Simulation summary

r²SCAN+rVV10 gives Cd1 S1 Se1 Zn1 [No. 156] an atomic volume of 24 Å³/atom.

In experiments on C1 Cl1 La2 N3 (Cmmm), the volume is 18.23 Å³/atom (293 K, diffraction). DFT-r2SCAN gives C1 Cl1 La2 N3 [No. 65] an atomic volume of 18 Å³/atom.

DFT-r2SCAN gives Al2 C1 N1 Ti4 [No. 164] an atomic volume of 13 Å³/atom.

As measured, Ca1 Mg1 O6 Si2 (C2/c) has a volume of 10.98 Å³/atom (diffraction). DFT-r2SCAN predicts that Ca1 Mg1 O6 Si2 [No. 1] has an atomic volume of 12 Å³/atom.

r²SCAN+D4 predicts that Cl1 S3 W1 [No. 2] has an atomic volume of 21 Å³/atom.

DFT-r2SCAN predicts that Al4 Eu1 Y1 [No. 216] has an atomic volume of 21 Å³/atom.

As measured, CdI2 (P3m1) has a volume of 35.45 Å³/atom (diffraction). r²SCAN+D4 gives 2H-CdI2 [No. 164] an atomic volume of 37 Å³/atom.

DFT-r2SCAN predicts that Cu2 In1 Lu1 O4 [No. 58] has an atomic volume of 14 Å³/atom.